First-principles data

With HSE, we obtain for K2NiTe [Cmcm] a calculated least direct gap of 1.06 eV. Calculations on K2Se4TiZn [P2_1] with r2SCAN+rVV10 yield a calculated least direct gap of 1.66 eV. Calculations on Ac2MgO4 [I4/mmm] with HSE yield a calculated least direct gap of 4.07 eV, a density of 8.85 g/cm³ and an energy above competing phases of 25 meV/atom. With HSE, we obtain for F6Hg2Pb [Immm] a calculated least direct gap of 4.04 eV. With r2SCAN+rVV10, we obtain for BeF7N [Cmc2_1] a calculated least direct gap of 3.88 eV. Calculations on GeO4Th [Cmcm] with r²SCAN yield a calculated least direct gap of 4.60 eV. With HSE, we obtain for AgKSe [P4/nmm] a calculated least direct gap of 1.40 eV. With HSE, we obtain for cubic BaTiO3 [Pm-3m] a calculated least direct gap of 3.32 eV. In experiments on it, the band gap is 3.41 eV (thermal gap from high-temperature equilibrium conductivity (above 600 C), conductivity minimum vs PO2). With HSE, we obtain for Cs2I6IrLi [Fm-3m] a calculated least direct gap of 1.79 eV and a calculated band gap with spin-orbit coupling of 1.63 eV. With HSE, we obtain for Li8O6Pb [R-3] a calculated least direct gap of 4.37 eV, a density of 4.37 g/cm³ and an energy above competing phases of 2 meV/atom. Calculations on LiMgN [P4/nmm] with HSE yield a calculated least direct gap of 3.52 eV. When LiMgN (alloy, Fm-3m) is measured, the band gap is 3.2 eV (photoacoustic spectroscopy). With HSE, we obtain for AlHgInTe4 [I-4] a calculated least direct gap of 1.74 eV.